Simulation summary

formula; symmetry; system; theory; remark; result; expt.
LiZrCu4; F-43m; +3% shear strain between [110] and [001]; r2SCAN meta-GGA; -; calculated energy gap 0.0 eV; -
MgHg4O5; I-4; -; MACE-MPA-0 (machine-learned potential); doubtful: the cell is unstable against strain in DFT; bulk modulus 93 GPa; -
WNiPd3; Cm; -; SevenNet-0 (machine-learned potential); -; formation energy -0.1 eV per atom; -
Co2TaAl3; Cmmm; -; HISS; without LO-TO splitting; highest optical phonon frequency at Γ 417 cm^-1; -
RbCuAg2TeSe; Cm; -; r2SCAN meta-GGA; -; V/N 32 Å^3/atom; -
NaAgLiSb; P63mc; +1% biaxial strain in the (0001) plane; HSE06 hybrid DFT; -; "calculated lowest direct band-gap energy E_dir 0.386 eV; elastic strain energy 0.938 meV/atom; average in-plane normal stress (+ tensile, − compressive) 0.834 GPa"; -
SrMgAgSn2; I-4m2; -1.5% axial strain in the [001] direction; SevenNet-l3i5 (machine-learned potential); without LO-TO splitting; highest optical phonon frequency at Γ 206 cm^-1; -
InGaPSb; P3m1; +6.75% [0001]/[1-100] shear strain; r2SCAN meta-GGA; -; calculated lowest direct band-gap energy E_dir 0.268 eV; -
4H-zinc monosulfide; -; under 2.5 GPa; HSE12s; -; calculated energy gap 3.7 eV; ZnS (4H, P63mc) at ambient pressure: band gap 3.85 eV
PdRhIn2; Fm-3m; -; GGA-PBEsol; -; formation energy -0.5 eV per atom; -
Al4PAs3; P-4m2; -; GFN1-xTB (tight binding); -; "C44 40.31 GPa; νH 0.309; hardness (Vickers, empirical estimate) 4.555 GPa; speed of sound (longitudinal, polycrystalline) 5.580 km s⁻¹; polycrystalline transverse sound velocity 2.935 km s⁻¹; Debye temperature ΘD from the average sound velocity 351.1 K"; -
B3P2Sb; Imm2; -; DSH+SOC; -; calculated energy gap 1.1 eV; -
Co3Ga2Al; P4/mmm; -; HSE06 hybrid DFT; -; V/N 11 Å^3/atom; -
SiGe3Te4I4; P1; -; PET-MAD-S 1.6+D3(BJ) (machine-learned potential); -; V/N 36 Å^3/atom; -
K2AlTlTe4; I-42m; -; GGA-PBEsol; doubtful; εs 14; -
hexagonal molybdenum(IV) telluride; -; under biaxial strain of -1% in the (0001) plane; DD-PBE0; -; calculated energy gap 1.0 eV; unstrained MoTe2 (2H, P63/mmc): band gap 1.0 eV